Compound & Symmetry & Case & Theory & Remark & Result & measured \\
\hline
trigonal ScGe2SbS5 & P3m1 & - & hybrid DFT (HSE06) & - & calculated VBM–CBM gap 1.1 eV & - \\
orthorhombic SnS & Pnma & under uniaxial strain of -1% in the [001] direction & GW (G₀W₀@PBE) & - & calculated VBM–CBM gap 0.8 eV & unstrained SnS (orthorhombic layered, Pnma): band gap 1.15 eV (80 K, optical absorption) \\
ScInSe2Te & - & freestanding sheet & PET-OMAD-S (machine-learned potential) & without LO-TO splitting & highest optical phonon frequency at Γ 251 1/cm & - \\
cubic EuNdB12 & Fm-3m & - & PBE+U & - & formation energy -0.5 eV atom⁻¹ & - \\
Co3ZnC & Pm-3m & - & SevenNet-0 (machine-learned potential) & - & longitudinal acoustic velocity (polycrystalline average) 6.190 km s⁻¹; polycrystalline transverse sound velocity 3.106 km s⁻¹; Debye temperature derived from elastic moduli 474.3 K & - \\
TiCo2Al & P4/mmm & +2% biaxial strain in the (001) plane, other dimensions held & SevenNet-l3i5 (machine-learned potential) & - & strain energy E_s 10.71 meV per atom; avg. in-plane stress (+ = tension) 6.617 GPa & - \\
RuPt & P4/mmm & -0.8% biaxial strain in the (001) plane & WC & - & volume 14 A^3/atom & - \\
CsCl-type AlNi & - & ε_biax = +4.5% in the (111) plane, all other strains zero & EAM (force field) & - & lowest zone-center optical phonon frequency (negative if imaginary) 264.1 1/cm & - \\
monoclinic ordered Hf0.5Zr0.5O2 & Pc & (001) plane strained biaxially by -0.5% & PET-OMat-S (machine-learned potential) & - & volume 11 A^3/atom & - \\
trigonal ZrSSe & P3m1 & - & PBE+D3(BJ) & - & formation energy -1.5 eV atom⁻¹ & - \\
monoclinic FeCo2Nb2O8 & C2/c & - & PBE+U & - & magnetization M 0.8 Bohr magnetons per atom & - \\
trigonal AuNbCSn & P3m1 & external pressure of 0.5 GPa & DFT (PBE) & doubtful & DOS within ~0.2 eV of E_F 0.527 states/eV per atom & - \\